We ran r²SCAN on Li₃Ru₄O₉ [No. 12] and found that its largest local moment is 0.87 μ_B, its Js is 0.22 T, its magnitude of the spin polarisation P at the Fermi energy is 97 % and its energy of the lowest non-ferromagnetic order relative to the ferromagnetic state is 14 meV per magnetic atom. When Li₂MnI₄ [No. 65] is calculated with r²SCAN+rVV10, the formation enthalpy is -1.13 eV/atom. When Mo₃AsSe₃ [No. 176] is calculated with GGA-PBE, the largest local moment is 0.17 μ_B, the Js is 0.06 T, the magnitude of the spin polarisation P at the Fermi energy is 57 % and the energy of the lowest non-ferromagnetic order relative to the ferromagnetic state is 3 meV per magnetic atom. We ran r²SCAN on BaFeH₈ [No. 81] and found that its formation enthalpy is -0.13 eV/atom. When NiPd₃Zn [No. 129] is calculated with r²SCAN, the crystal density is 10.75 g/cm³, the cohesive energy per atom is 3.95 eV/atom and the D(EF) is 0.44 per eV per atom. We ran r²SCAN on lithium chromate [No. 31] and found that its cell volume per atom is 12.5 Å^3/atom. Experimentally, Li2CrO4 (R-3) has a volume of 12.68 Å³/atom (diffraction). We ran r²SCAN on WIrSi [No. 62] and found that its shear modulus μ is 110 GPa and its Young's modulus E is 292 GPa. When AgSi2P3 [Imm2] is calculated with r²SCAN, the cell volume per atom is 19.4 Å^3/atom. We ran r²SCAN on CoPtBe₂ [No. 225] and found that its crystal density is 11.23 g/cm³, its energy relative to the most stable decomposition products is -50 meV/atom, its cohesive energy per atom is 5.06 eV/atom and its D(EF) is 0.22 per eV per atom. We ran r²SCAN+U on Sr2FeGeO5 [Cc] and found that its largest local moment is 3.24 μ_B, its Js is 0.00 T and its energy of the lowest non-ferromagnetic order relative to the ferromagnetic state is -14 meV per magnetic atom. When CrTiF₅ [No. 15] is calculated with r²SCAN+U, the computed smallest direct band-gap energy Eg,dir is 2.05 eV. We ran r²SCAN+rVV10 on BaSrCl4 [Pmn21] and found that its magnetization M is 0.00 μB per atom. We ran r²SCAN+U+V on V₂F₅ [No. 2] (element: V) and found that its average Hubbard interaction ⟨U⟩ by the linear-response (LR) method at the r2SCAN level is 5.66 eV and its average intersite interaction V with the ligands from r2SCAN linear-response theory is 1.23 eV. When Na₂Mg₃Cl₈ [No. 166] is calculated with r²SCAN, the magnetization M is 0.00 μB per atom. When CuMn₂(HAsO₄)₂(OH)₂ [No. 14] is calculated with r²SCAN, the current spin polarization P (maximized over direction) is 0.0 %, the max. AM spin splitting is 0.00 eV, the mean altermagnetic band splitting is 0.000 eV and the energy of the lowest non-altermagnetic order relative to the lowest altermagnetic order is -29.7 meV per magnetic atom. We ran GGA-PBE on hafnium oxide [No. 60] and found that its cell volume per atom is 12.6 Å^3/atom. In the lab, HfO2 (P21/c) shows a volume of 11.53 Å³/atom (diffraction). We ran r²SCAN+rVV10 on layered LiCrO2 [R-3m] and found that its crystal density is 4.40 g/cm³, its energy relative to the most stable decomposition products is -129 meV/atom and its cohesive energy per atom is 5.24 eV/atom. We ran HSE on lithium aluminum disulfide [No. 92] and found that its computed smallest direct band-gap energy Eg,dir is 5.04 eV. We ran r²SCAN+rVV10 on Na₃Ni₅O₁₀Br₂ [No. 8] and found that its crystal density is 4.09 g/cm³, its energy relative to the most stable decomposition products is 53 meV/atom and its cohesive energy per atom is 4.16 eV/atom. When Fe4CoNi2Ir [P4/mmm] is calculated with r²SCAN, the crystal density is 10.25 g/cm³, the energy relative to the most stable decomposition products is 80 meV/atom, the cohesive energy per atom is 5.07 eV/atom and the D(EF) is 0.69 per eV per atom. We ran GGA-PBE on Pb₂TeO₅ [No. 15] and found that its formation enthalpy is -1.09 eV/atom. We ran r²SCAN on Cs₂Sc₂Sn₃O₁₀ [No. 12] (non-spin-polarized) and found that its cell volume per atom is 15.0 Å^3/atom. When Cu₂FeVO₄ [No. 11] is calculated with r²SCAN+U, the cell volume per atom is 11.4 Å^3/atom. When BaBeSn₂S₆ [No. 1] is calculated with r²SCAN, the computed electronic band gap is 2.40 eV. When FeV2S4 [C2/m] is calculated with r²SCAN, the computed electronic band gap is 0.00 eV. We ran r²SCAN+rVV10 on Cs6Te2BrCl [P-3m1] and found that its crystal density is 4.35 g/cm³ and its cohesive energy per atom is 2.84 eV/atom. We ran r²SCAN on NaEuHf₂O₆ [No. 65] and found that its formation enthalpy is -3.29 eV/atom. We ran r²SCAN+rVV10 on NbSiN₃ [No. 156] and found that its magnetization M is 0.00 μB per atom. We ran HSE on Na₂CuBi [No. 63] and found that its computed smallest direct band-gap energy Eg,dir is 1.06 eV. When NaScPBr7 [P-1] is calculated with HSE, the computed smallest direct band-gap energy Eg,dir is 3.99 eV. We ran r²SCAN+rVV10 on VTc₂O₈ [No. 12] and found that its crystal density is 3.90 g/cm³, its energy relative to the most stable decomposition products is 74 meV/atom and its cohesive energy per atom is 5.50 eV/atom. We ran r²SCAN+U on BaHgCrF₄ [No. 129] and found that its magnetization M is 0.00 μB per atom.